First-principles data

r²SCAN predicts that Li3CaF5 (Cmcm) has a density of 2.97 g/cm³, an energy above competing phases of 62 meV/atom and a cohesive energy of 4.71 eV/atom.
r²SCAN predicts that hexagonal SrPaTaO$_6$ (P-6c2, #188) has a density of 6.86 g/cm³, an energy above competing phases of 110 meV/atom and a cohesive energy of 7.14 eV/atom.
r²SCAN predicts that hexagonal Li$_2$Ba (P6/mmm, #191) has a formation energy of 0.04 eV/atom.
HSE gives Ba4Fe2S4I5 (I4/m) a calculated band gap of 2.43 eV.
GGA-PBE gives cubic LaF (Fm-3m, #225) a calculated band gap of 0.00 eV.
r²SCAN gives Y3ZrRh4 (P4/mmm) a formation energy of -0.86 eV/atom.
vdW-DF-cx gives monoclinic RaSnSe$_2$ (Cm, #8) a formation energy of -1.21 eV/atom.
G0W0@r²SCAN, before the exciton gives chalcopyrite AgAlS2 (I-42d) a calculated band gap by G0W0, before the exciton of 3.49 eV.
r²SCAN+U gives rhombohedral Y$_2$FeScO$_6$ (R3, #146) a calculated least direct gap of 3.04 eV.
r²SCAN+rVV10 gives cubic NbSBr (F-43m, #216) a calculated least direct gap of 0.55 eV.
In experiments on PbSc2S4 (Pnma), the volume is 21.40 Å³/atom (diffraction). HSEsol predicts that orthorhombic PbSc$_2$S$_4$ (Pnma, #62) has a volume of 21.0 Å³/atom.
r²SCAN+rVV10 gives orthorhombic Tl$_2$HgI$_4$ (Pbam, #55) a density of 6.62 g/cm³, an energy above competing phases of 46 meV/atom and a cohesive energy of 2.14 eV/atom.